{"formula": "BaMg6Zn4", "sg": "#187", "xc": "r2SCAN", "lattice parameter a [Å]": 7.808, "length of lattice vector c [Å]": 4.545}
{"formula": "wurtzite indium phosphide", "sg": "#186", "case": "Cu_In, 1/24 substitution", "xc": "HSE06", "theoretical largest energy gap near the Fermi level [eV]": 1.262, "theoretical highest occupied to lowest unoccupied eigenvalue gap [eV]": 0.000, "experiment": "InP (P63mc): band gap 1.42 eV (nanostructure, 300 K, photoluminescence)"}
{"formula": "Fe3Al2(010) slab", "sg": "#43", "case": "slab thickness = 12.3 Å", "xc": "PBEsol", "theoretical bandgap energy [eV]": 0.00}
{"formula": "Cs2OsCl6", "sg": "Fm-3m", "case": "(111) surface, 11.7 Å film", "xc": "TASK", "magnetic moment per atom [μB per atom]": 0.22}
{"formula": "strontium orthostannate", "sg": "#138", "case": "Gd_Sr, 1/8 substitution", "xc": "CAM-B3LYP", "remark": "doubtful", "total spin magnetic moment of the cell [μ_B]": 7, "maximum local spin moment [μ_B]": 6.853}
{"formula": "Ru2CoNi", "sg": "#166", "xc": "r2SCAN", "remark": "doubtful", "lowest optical phonon frequency at Γ (imaginary shown as negative) [cm^-1]": 96.69}
{"formula": "Sc4PAsSb2", "sg": "P2/m", "case": "Te substituting for As, 1 in 4", "xc": "LDA", "near-Fermi-level density of states (DOS, window half-width ≈ 0.4 eV) [states/eV per atom]": 0.259}
{"formula": "GdCuGa3(100) slab", "sg": "#107", "case": "slab thickness = 4.1 Å", "xc": "PBEsol+SOC", "maximum local spin moment [μ_B]": 6.746, "maximum absolute site-resolved orbital moment m_orb [μ_B]": 0.110}
{"formula": "Li4Ti5O12", "sg": "#15", "case": "Ga_Ti (site 1 of 3), 1/10 substitution", "xc": "HSE06", "remark": "doubtful", "theoretical largest energy gap near the Fermi level [eV]": 2.393, "experiment": "Li4Ti5O12 (alloy, Fd-3m): band gap 3.14 eV (film, 295 K, spectroscopic ellipsometry)"}
{"formula": "Ga2Al2NP3", "sg": "P3m1", "case": "C substituting for P (next to 1 Al and 3 Ga), 16.7% C", "xc": "r2SCAN", "remark": "doubtful", "total spin magnetic moment of the cell [μ_B]": 0.129, "maximum local spin moment [μ_B]": 0.037}
{"formula": "HfNb2TiO8(100) slab", "sg": "#35", "case": "slab thickness = 10.1 Å", "xc": "r2SCAN", "remark": "doubtful: the cells may differ in a second way, such as a distortion that only some of them made, so their differences needn't come from the stated change", "magnetic moment per atom [μB per atom]": 0.09}
{"formula": "Ca2Pd3Sb", "sg": "P63/mmc", "case": "(10-10) surface, 14.5 Å film", "xc": "r²SCAN+SOC", "remark": "doubtful: it includes the strain energy of another functional's geometry", "surface energy σ [J m⁻²]": 1.05}
{"formula": "MgYAg6", "sg": "C2/m", "case": "Hf substituting for Y, 1 in 4", "xc": "MACE-MPA-0 (machine-learned potential)", "substitutional energy [eV]": 1.10}
{"formula": "SnZnGe2O6", "sg": "#15", "xc": "rev-vdW-DF2", "remark": "doubtful: it includes the strain energy of another functional's geometry", "formation energy from the elements [eV atom⁻¹]": -1.56}
{"formula": "Al4N2PAs", "sg": "P3m1", "case": "(11-20) surface, 5.3 Å film", "xc": "SevenNet-l3i5 (machine-learned potential)", "surface energy σ [J m⁻²]": 0.45}
{"formula": "K2AgCoH6", "sg": "#164", "case": "neutral V_K, 30 atoms/cell", "xc": "HSE12", "theoretical largest energy gap near the Fermi level [eV]": 3.480, "theoretical highest occupied to lowest unoccupied eigenvalue gap [eV]": 0.000, "total spin magnetic moment of the cell [μ_B]": 1, "maximum local spin moment [μ_B]": 0.101}
{"formula": "Al6P5As", "sg": "#21", "case": "Ge_Al (next to 4 P), doped with 8.33% germanium", "xc": "HSE06", "theoretical largest energy gap near the Fermi level [eV]": 1.792, "theoretical highest occupied to lowest unoccupied eigenvalue gap [eV]": 0.000}
{"formula": "NbPtCu2Ni2", "sg": "#44", "xc": "r2SCAN", "near-Fermi-level density of states (DOS, window half-width ≈ 0.4 eV) [states/eV per atom]": 0.575, "mixing energy relative to NbPtCu4 and NbPtNi4 in the F-43m structure [meV/atom]": 1.932}
{"formula": "HgZn2S3", "sg": "P3m1", "case": "(11-20) surface, 5.8 Å film", "xc": "HISS", "VBM depth below vacuum [eV]": 6.84}
{"formula": "CaV3Sb4", "sg": "#69", "case": "Sn_Sb (6-fold site), 1/16 substitution", "xc": "optPBE-vdW", "remark": "doubtful: it includes the strain energy of another functional's geometry", "substitutional energy [eV]": -0.18}
{"formula": "Hf2PdH2", "sg": "I4/mmm", "case": "neutral H vacancy, 25-atom cell", "xc": "v2-sregTM", "near-Fermi-level density of states (DOS, window half-width ≈ 0.4 eV) [states/eV per atom]": 0.620}
{"formula": "Zr3TiS8", "case": "neutral V_S (next to 1 Ti and 2 Zr) in a sheet, 36 atoms/cell", "xc": "PBEsol", "remark": "doubtful: the moment doesn't fit the electron count, so bands are partly filled on this k-mesh", "total spin magnetic moment of the cell [μ_B]": 1.343, "maximum local spin moment [μ_B]": 0.245}
{"formula": "GaAlPSb", "sg": "#115", "case": "neutral Ga_i, supercell size: 32 atoms, reference: pure elements", "xc": "r²SCAN+D4", "formation enthalpy [eV]": 2.38}
{"formula": "ZrVSe4", "sg": "#10", "case": "two-dimensional structure, layer count 1", "xc": "TM", "magnetic moment per atom [μB per atom]": 0.19}